DFT results

[HSE06 hybrid DFT] vanadium disulfide, 2D slab: largest local spin magnetic moment μ_spin = 1.241 μ_B
[DFT (PBE)] trigonal NiAs2O6 [P-31m], +1% biaxial strain in the (0001) plane: largest local spin magnetic moment μ_spin = 1.654 μ_B, strain energy = 2.541 meV/atom, half-trace of the in-plane stress tensor (compression negative) = 4.297 GPa [expt.: unstrained NiAs2O6 (P-31m): ordered moment = 2.11 μB (for Ni, neutron powder diffraction)]
[HSE03] rhombohedral silver chromium disulfide [R3m], +2% uniaxial strain along [0001]: largest local spin magnetic moment μ_spin = 3.104 μ_B [expt.: AgCrS2 (R3m): ordered moment = 2.66 μB (for Cr, at 1.5 K, by neutron diffraction, on a powder)]
[DFT (PBE)] rhombohedral NaMn4O8 [R-3m]: largest local spin magnetic moment μ_spin = 2.694 μ_B
[PBE+U] trigonal K2Co2B2O7 [P-31c]: largest local spin magnetic moment μ_spin = 3.010 μ_B
[HSE06 hybrid DFT] orthorhombic vanadium monotelluride [Cmcm]: largest local spin magnetic moment μ_spin = 2.385 μ_B
[r2SCAN meta-GGA] rhombohedral FeF3 [R-3c], +3.38% shear strain between [11-20] and [1-100]: largest local spin magnetic moment μ_spin = 4.211 μ_B, strain energy = 2.108 meV/atom, shear component of the stress tensor = 1.585 GPa [expt.: unstrained FeF3 (rhombohedral, R-3c): ordered moment = 4.45 μB (for Fe, neutron diffraction)]
[PBE0] monoclinic manganese phosphorus trisulfide [C2/m], +2.25% uniaxial strain along [010] (remark: doubtful: the result may have an error that comes from the set-up or the analysis): largest local spin magnetic moment μ_spin = 4.428 μ_B [expt.: unstrained MnPS3 (monoclinic layered, antiferromagnetic, C2/m): ordered moment = 4.43 μB (for Mn, neutron powder diffraction)]
[DFT (PBEsol)] MnBr2, sheet: largest local spin magnetic moment μ_spin = 4.555 μ_B
[r2SCAN meta-GGA] rhombohedral CrFeO3 [R-3]: largest local spin magnetic moment μ_spin = 4.060 μ_B
[WC] rhombohedral nickel oxide [R-3m], +3% biaxial strain in the (11-20) plane: largest local spin magnetic moment μ_spin = 1.305 μ_B [expt.: unstrained NiO (rhombohedral, R-3m): ordered moment = 2 μB (for Ni, neutron diffraction)]
[HSE06 hybrid DFT] NiAs-type chromium monotelluride: largest local spin magnetic moment μ_spin = 3.866 μ_B [expt.: ordered moment = 2.45 μB (NiAs type, for Cr)]
[vdW-DF-C09] tetragonal chromium tantalate [I41md], +1.6% biaxial strain in the (110) plane: largest local spin magnetic moment μ_spin = 2.690 μ_B
[r2SCAN meta-GGA] BaCr2F10 [Fmm2]: largest local spin magnetic moment μ_spin = 1.970 μ_B
[r2SCAN meta-GGA] RbSbCrO4 [R-3]: largest local spin magnetic moment μ_spin = 2.870 μ_B
[r2SCAN meta-GGA] monoclinic RbCoCrF6 [C2/m]: largest local spin magnetic moment μ_spin = 2.880 μ_B
[r2SCAN meta-GGA] Na4FeO3 [Cc], +1% uniaxial strain along [001]: largest local spin magnetic moment μ_spin = 3.492 μ_B, strain energy = 0.364 meV/atom, longitudinal stress in uniaxial tension (+) or compression (−) = 0.667 GPa
[r2SCAN meta-GGA] trigonal Na3YV2O8 [P-3m1]: largest local spin magnetic moment μ_spin = 0.000 μ_B
[r2SCAN meta-GGA] monoclinic Cs2NaVO4 [P21/m]: largest local spin magnetic moment μ_spin = 0.000 μ_B
[PBE+U] orthorhombic NaLa4FeO8 [Cmmm]: largest local spin magnetic moment μ_spin = 4.240 μ_B
[mBJ] ilmenite-type manganese metastannate: largest local spin magnetic moment μ_spin = 4.611 μ_B
[DFT (PBE)] cubic MnGa4 [Im-3m], +1.2% biaxial strain in the (001) plane: largest local spin magnetic moment μ_spin = 1.316 μ_B, strain energy = 2.600 meV/atom, half-trace of the in-plane stress tensor (compression negative) = 2.006 GPa [expt.: unstrained MnGa4 (cubic PtHg4 type, Im-3m): ordered moment = 0.8 μB (for Mn, 1.5 K, neutron powder diffraction)]
[DFT (PBE)] LiMnF4 [I41/amd] (remark: not the ground state): largest local spin magnetic moment μ_spin = 3.185 μ_B
[PBE+D4] hexagonal cupric oxide [P63mc] (remark: doubtful): largest local spin magnetic moment μ_spin = 0.144 μ_B [expt.: CuO (C2/c): ordered moment = 0.65 μB (for Cu)]
[r2SCAN0] DyYV2O8 [I-4], on the lattice of YInV2O8: largest local spin magnetic moment μ_spin = 4.888 μ_B
[PBE+U] tetragonal K5Fe3O6 [I-42d]: largest local spin magnetic moment μ_spin = 4.120 μ_B
[LAK] BiMn2VO7 [Cm], -2% biaxial strain in the (001) plane: largest local spin magnetic moment μ_spin = 3.731 μ_B
[HSEsol] cubic rubidium hexafluoromanganate(IV) [Fm-3m], +0.8% biaxial strain in the (111) plane: largest local spin magnetic moment μ_spin = 2.895 μ_B
[DFT-LDA] CdCl2-type cobalt chloride, -2.25% biaxial strain in the (0001) plane: largest local spin magnetic moment μ_spin = 2.397 μ_B [expt.: unstrained CoCl2 (rhombohedral, R-3m): ordered moment = 3.1 μB (for Co, neutron diffraction)]
[DFT (PBEsol)] cubic Cs3HoBr6 [Fm-3m], at 1.5 GPa: largest local spin magnetic moment μ_spin = 3.761 μ_B
[PBE0] ZnFeC2O6 [R-3]: largest local spin magnetic moment μ_spin = 3.570 μ_B
[PBE+U] monoclinic Sr2CrAl3O8 [P21]: largest local spin magnetic moment μ_spin = 2.850 μ_B